triclinic HgAu$_{7}$TcSb$_{7}$F$_{48}$ in P1 was studied in HSE06 hybrid DFT, where its theoretical electronic band gap equals 2.21 eV.

orthorhombic CsAgTe in Pmma (no spin) was studied in r²SCAN+rVV10, where its theoretical electronic band gap equals 1.77 eV.

monoclinic CsNaMnAs$_{2}$O$_{6}$ in P2$_{1}$ was studied in r²SCAN+U, where its theoretical electronic band gap equals 3.55 eV.

Within DFT (PBEsol), hexagonal Ta$_{2}$C in P6$_{3}$mc is found to have a theoretical electronic band gap of 0.00 eV. Experimentally, Ta2C (hexagonal L'3 type, P63/mmc) has a band gap of 0 eV (a metal, no gap).

orthorhombic TiO(SO$_{4}$) in Pnma was studied in HSE06 hybrid DFT, where its theoretical electronic band gap equals 3.77 eV.

CsBiO(SO4) in P-1 was studied in evGW0, where its theoretical electronic band gap equals 6.58 eV.

Within HSE06 hybrid DFT, cubic La$_{2}$Pt$_{2}$O$_{7}$ in Fd$\bar{3}$m is found to have a theoretical electronic band gap of 2.51 eV.

Within HSE06 hybrid DFT, monoclinic HfGe$_{2}$F$_{8}$ in C2/m is found to have a theoretical electronic band gap of 6.09 eV.

monoclinic Sr$_{15}$Be(O$_{2}$)$_{16}$ in Cm was studied in r²SCAN0, where its theoretical electronic band gap equals 5.99 eV.

tetragonal CsK$_{2}$TlNbO$_{3}$F$_{3}$ in I4mm was studied in DD-r²SCANH with spin-orbit coupling, where its theoretical electronic band gap equals 4.32 eV.

Within HSE06 hybrid DFT, monoclinic ZnGaAl$_{2}$SiN$_{5}$ in P2$_{1}$ is found to have a theoretical electronic band gap of 4.81 eV.

Mg6Se5S in C2/m was studied in HSE06 hybrid DFT, where its theoretical electronic band gap equals 2.78 eV.

triclinic Sr$_{8}$AuSn$_{7}$O$_{24}$ in P$\bar{1}$ was studied in r²SCANh, where its theoretical electronic band gap equals 1.60 eV.

Within r2SCAN meta-GGA, orthorhombic ZrGe$_{2}$ in Fddd is found to have a theoretical electronic band gap of 0.00 eV. Measurements on ZrGe2 (oC12 (ZrSi2), Cmcm) find a band gap of 0 eV (a metal, no gap).

Within HSE06 with spin-orbit coupling, tetragonal MgCd$_{3}$Te$_{4}$ in I$\bar{4}$2m is found to have a theoretical electronic band gap of 1.71 eV.

Within r2SCAN meta-GGA, hexagonal CsTiVW$_{7}$Si$_{18}$N$_{36}$ in P$\bar{6}$m2 is found to have a theoretical electronic band gap of 0.00 eV.

Within r²SCANh, monoclinic CaUZr$_{22}$O$_{24}$N$_{16}$ in Pm is found to have a theoretical electronic band gap of 2.64 eV.

Within r²SCAN+rVV10, monoclinic Cu$_{2}$B$_{2}$SeS$_{3}$ in C2 is found to have a theoretical electronic band gap of 1.75 eV.

Be4B6O13 in R3m was studied in HSE06 hybrid DFT, where its theoretical electronic band gap equals 8.59 eV.

cubic Lu$_{2}$Sn$_{2}$O$_{7}$ in Fd$\bar{3}$m was studied in DD-r²SCANH with spin-orbit coupling, where its theoretical electronic band gap equals 5.57 eV.

Within GW (G₀W₀@r²SCAN), monoclinic MgAs$_{2}$O$_{6}$ in C2/c (start: r²SCAN) is found to have a theoretical electronic band gap of 6.63 eV.

trigonal CuCo$_{2}$PdTe$_{6}$ in P$\bar{3}$1m was studied in r2SCAN meta-GGA, where its theoretical electronic band gap equals 0.00 eV.

BaBi2Te2O12 in P-3 was studied in HSE06 hybrid DFT, where its theoretical electronic band gap equals 2.89 eV.

Within HSE06 hybrid DFT, orthorhombic ScHf$_{4}$TaO$_{12}$ in P2$_{1}$2$_{1}$2 is found to have a theoretical electronic band gap of 5.78 eV.

Within HSE06 hybrid DFT, monoclinic Li$_{31}$Zr$_{16}$N$_{31}$ in Cm is found to have a theoretical electronic band gap of 1.45 eV.

TlNiAlBr6 in P-1 was studied in HSE06 hybrid DFT, where its theoretical electronic band gap equals 3.06 eV.

double perovskite Sr$_{2}$CdTeO$_{6}$ was studied in HSE06 hybrid DFT, where its theoretical electronic band gap equals 3.53 eV. In experiments on it, the band gap is 3.8 eV (powder, diffuse reflectance).

PbCdBr4 in P2/c was studied in HSE06 hybrid DFT, where its theoretical electronic band gap equals 3.93 eV.

MoZn3In8Sn4Sb15Se in Cm was studied in HSE06 hybrid DFT, where its theoretical electronic band gap equals 0.22 eV.

Within HSE06 hybrid DFT, rhombohedral Zn$_{3}$N$_{2}$ in R$\bar{3}$m is found to have a theoretical electronic band gap of 0.85 eV. In the lab, Zn3N2 (cubic anti-bixbyite, Ia-3) shows a band gap of 1.2 eV (film, optical transmittance and reflectance).

Within r²SCAN+rVV10, orthorhombic MoFeSi in Cmcm is found to have a theoretical electronic band gap of 0.00 eV.

Within DD-r²SCANH with spin-orbit coupling, 2H-MoS$_{2}$ in P6$_{3}$/mmc is found to have a theoretical electronic band gap of 1.42 eV.